| formula | space group | experimental value | functional | volume per atom [Å³/atom] |
|---|---|---|---|---|
| β-antimony(III,V) oxide | - | volume 12.66 Å³/atom (diffraction) | SevenNet-l3i5 (machine-learned potential) | 14 |
| NaH<sub>3</sub>SO<sub>5</sub> | Cc | volume 10.83 Å³/atom (diffraction) | r2SCAN | 11 |
| B2 YZn | - | volume 22.56 Å³/atom (diffraction) | rSCAN | 23 |
| Ti<sub>2</sub>HfCN<sub>2</sub> | I4/mmm | - | PBE | 11 |
| In<sub>3</sub>Al<sub>3</sub>Sb<sub>2</sub>PAs<sub>3</sub> | P31m | - | PET-OMat-S+D3(BJ) (machine-learned potential) | 27 |
| zinc blende cadmium telluride | F-43m | volume 34.01 Å³/atom (diffraction) | PBEsol | 34 |
| cubic strontium stannate | - | SrSnO3 (Pnma): volume 13.13 Å³/atom (diffraction) | MACE-MPA-0+D3(BJ) (machine-learned potential) | 14 |
| SnSiGe2 | Pmn21 | - | PBEsol | 25 |